DFT results

DFT (r2SCAN) gives Nb2Gd4Na2K2O13 (C2/c) (remark: the magnetic order is undecided) a magnetization M of 0.00 Bohr magnetons per atom.
r²SCAN+rVV10 gives anti-Ruddlesden-Popper Sr4Sb2O (I4/mmm) a magnetization M of 0.00 Bohr magnetons per atom.
DFT (r2SCAN) gives GaFeGe (Fddd) a volume per atom of 14.6 Å3/atom.
DFT (r2SCAN) predicts that Sc2FeIr5B2 (P4/mbm) has a maximum local moment m_max of 3.40 Bohr magnetons, a spontaneous magnetization of 0.40 T, an absolute spin polarisation at the Fermi level of 29 % and a magnetic energy difference ΔE = E_other − E_FM (lowest-energy other order) of 11 meV per magnetic atom.
the RPA on formation and cohesion (on r²SCAN's orbitals) predicts that YMnAl (Imma) has a RPA atomization energy per atom of 3.69 eV per atom.
hybrid DFT (HSE06) gives ordered MgTe0.75Se0.25 (Pmn21) a calculated minimum direct band gap of 3.27 eV and a bandgap calculated with spin–orbit coupling (SOC) of 3.02 eV.
DFT (r2SCAN) predicts that Co15Fe2La2 (R-3m) has a magnetization M of 1.61 Bohr magnetons per atom.
DFT (r2SCAN) predicts that La2Au17 (R-3m) has a shear elastic modulus of 10 GPa and a tensile modulus of 29 GPa.
DFT (r2SCAN) predicts that Li3BP2O8 (P-1) has a magnetization M of 0.00 Bohr magnetons per atom.
hybrid DFT (HSE06) predicts that GaBiCa2O6 (R3) has a calculated band gap E_g of 2.50 eV.
DFT (r2SCAN) gives the (103) BePt2Fe surface (P4/mmm) a WF of 4.97 eV.
DFT (r2SCAN) gives LaCu3Fe4O12 (Im-3) a volume per atom of 9.9 Å3/atom. Measurements on it find a volume of 10.25 Å³/atom (300 K, diffraction).
DFT (r2SCAN) predicts that the (111) surface of TaMn2Pt9 (P4/mmm) has a WF of 4.85 eV.
r²SCAN+rVV10 predicts that As2O3 (P21) has a magnetization M of 0.00 Bohr magnetons per atom.
hybrid DFT (HSE06) gives Ag4K2S3 (C2/m) a volume per atom of 23.4 Å3/atom. When Ag4K2S3 (C2/m) is measured, the volume is 22.82 Å³/atom (diffraction).
DFT (r2SCAN) predicts that Co12NdB6 (R-3m) (remark: not an altermagnet) has a transport spin polarization for the optimal current direction of 0.00 %, a maximum altermagnetic splitting ΔE_max of 0.00 eV and a mean altermagnetic band splitting of 0.000 eV.
the RPA on formation and cohesion (on r²SCAN's orbitals) gives SnMgF6 (R-3) (remark: from white Sn) an E_f (RPA) of -3.11 eV per atom.
DFT (r2SCAN) gives Os4TaTi5 (R-3m) a volume per atom of 15.1 Å3/atom.
hybrid DFT (HSE06) gives Al3K4Si3O12Cl sodalite a calculated band gap E_g of 6.30 eV.
DFT (r2SCAN) predicts that tetragonal MnLiO2 has a magnetization M of 0.00 Bohr magnetons per atom.
DFT (r2SCAN) predicts that CsAsTeO6 (P312) has a shear elastic modulus of 30 GPa and a tensile modulus of 77 GPa.
DFT (r2SCAN) predicts that the (40-3) CuCo2Fe8 surface (C2/m) has a WF of 4.83 eV.
r²SCAN+U gives NiMg3O4 (R-3m) (remark: the magnetic order is undecided) a maximum local moment m_max of 1.69 Bohr magnetons, a spontaneous magnetization of 0.31 T and a magnetic energy difference ΔE = E_other − E_FM (lowest-energy other order) of 0.0 meV per magnetic atom.
DFT (r2SCAN) predicts that Al2TeSe2 (I41md) has a theoretical density of 3.90 g/cm³, a decomposition energy (negative if stable) of -21 meV/atom and an atomisation energy per atom of 3.78 eV per atom.
DFT (r2SCAN) predicts that Sn3Li4O8 (R-3m) has a volume per atom of 10.8 Å3/atom.
DFT (r2SCAN) predicts that YNbGe (P4/nmm) has a volume per atom of 21.3 Å3/atom.
DFT (r2SCAN) predicts that ZnMgSi (P63/mmc) has a volume per atom of 17.8 Å3/atom.
DFT (r2SCAN) predicts that the (211) surface of SrO (Pm-3m) (remark: perhaps lowered by a distortion) has an E_surf of 0.51 J/m^2.
PBE0 predicts that Ba5B3O9Br (C2221) has a ΔE_f of -2.89 eV per atom.
DFT (r2SCAN) predicts that the (221) surface of A15 Nb3Ge (Pm-3n) has a WF of 3.81 eV.
r²SCAN+rVV10 predicts that CaRbF3 (Pm-3m) has a ΔE_f of -3.76 eV per atom.
DFT (r2SCAN) predicts that the (110) zinc-blende AlSb surface has an ionisation energy of 5.08 eV. Experimentally, it has an ionisation energy of 5.22 eV ((110) face).